DFT results

1. Pd$_6$SbTe$_2$ [I4mm, No. 107]: r2SCAN enthalpy of formation -0.4 eV/atom
2. RbNbB2O6 [Pmn21]: r2SCAN calculated Kane energy at the minimum direct band gap 0.01 eV
3. LiCuH$_3$ [Pm-3m, No. 221]: r2SCAN density 3.28 g cm⁻³, cohesive energy per atom 2.59 eV/atom, Fermi-level density of states 0.10 per eV per atom
4. InGaS3 [R3m]: r²SCAN+rVV10 electron density-of-states effective mass 0.19 m_e, smallest principal value of the conduction-band effective mass tensor 0.19 m_e, electron effective mass in the heaviest direction 0.20 m_e, energy separation to the next conduction band at the CBM 1.80 eV, density of states effective mass of holes m$_{dh}$ 5.96 m_e, minimum eigenvalue of the hole effective-mass tensor 0.89 m_e
5. BiGaO3 [R3c]: HSE06 calculated energy gap 4.4 eV
6. Y3Ir2 [R-3]: r2SCAN cell volume per atom 23 Å3/atom
7. ordered LuCr$_2$Ga$_{0.5}$Al$_{0.5}$ [R-3m, No. 166]: r²SCAN+rVV10 density 7.85 g cm⁻³, energy above the convex hull of competing phases 87 meV per atom, cohesive energy per atom 4.08 eV/atom
8. SrCaSn [Pnma], temperature: 600: a constant relaxation time in r²SCAN with spin-orbit coupling undoped Seebeck coefficient at 600 K -247 μV K⁻¹
9. Mg$_2$InO$_2$(BO$_3$) [Pbam, No. 55]: r²SCAN, averaged at 300 K direction-averaged hole mass 3.57 m_e
10. La4As3 [I-43d]: PBEsol, Reuss's bound at 300 K PBEsol Reuss bulk modulus K$_R$ at 300 K 65.1 GPa
11. rocksalt manganese telluride [Fm-3m, No. 225]: r²SCAN+rVV10, averaged at 300 K direction-averaged hole mass 0.28 m_e; vs expt.: MnTe (hexagonal, P63/mmc): hole mass = 0.35 m_e (single crystal, 2.5e+17 carriers per cm³, 100 K, p-type, from thermopower and resistivity)
12. potassium amide [P2$_1$/m, No. 11]: r²SCAN+D3 density 1.81 g cm⁻³, energy above the convex hull of competing phases -108 meV per atom; vs expt.: density = 1.62 g/cm³
13. Na$_2$RhSb [F-43m, No. 216]: r2SCAN net magnetization 0.0 μB/atom
14. Pb$_2$HgO$_2$Cl$_2$ [C2/m, No. 12]: r²SCAN+rVV10 net magnetization 0.0 μB/atom
15. NaAuSi [Imm2]: PBEsol with the coupling to phonons Sommerfeld constant γ 2.40 mJ/(mol K²)
16. MoPoO4(SO4) [P3m1]: r²SCAN+D4 net magnetization 0.0 μB/atom
17. LiPd2H [I4/mmm]: PBEsol net magnetization 0.0 μB/atom
18. TlLaSe$_2$ [P6$_3$/mmc, No. 194]: r²SCAN+rVV10 electron density-of-states effective mass 3.35 m_e, smallest principal value of the conduction-band effective mass tensor 1.12 m_e, electron effective mass in the heaviest direction 2.21 m_e, energy separation to the next conduction band at the CBM 0.06 eV, density of states effective mass of holes m$_{dh}$ 0.39 m_e, minimum eigenvalue of the hole effective-mass tensor 0.27 m_e
19. Li$_2$AgCl$_3$ [P-3m1, No. 164]: r2SCAN density 3.43 g cm⁻³, energy above the convex hull of competing phases 15 meV per atom, cohesive energy per atom 3.22 eV/atom
20. InPS4 [I-4]: r²SCAN+rVV10 calculated min. direct gap 2.90 eV; vs expt.: band gap = 3.44 eV
21. RaBaZnN$_2$ [C2/m, No. 12]: HSE06 HSE06 conduction-band complexity factor 2.3, electron density-of-states effective mass (HSE06) 1.52 m_e, m$_e$* (HSE06, lightest direction) 0.59 m_e, effective mass m* of electrons along the axis of largest mass from the HSE06 hybrid functional 2.09 m_e, minimum vertical separation between the two lowest conduction bands near the CBM (HSE06) 0.40 eV, assured electron complexity factor (HSE06) 2.3
22. lithium hexafluoroniobate [R-3, No. 148]: r²SCAN+rVV10 density 3.60 g cm⁻³, energy above the convex hull of competing phases -81 meV per atom, cohesive energy per atom 5.12 eV/atom
23. MgAg6Sn [P-6m2]: r2SCAN enthalpy of formation 0.0 eV/atom
24. ZnWN$_2$ [P6$_3$mc, No. 186]: HSE06 net magnetization 0.0 μB/atom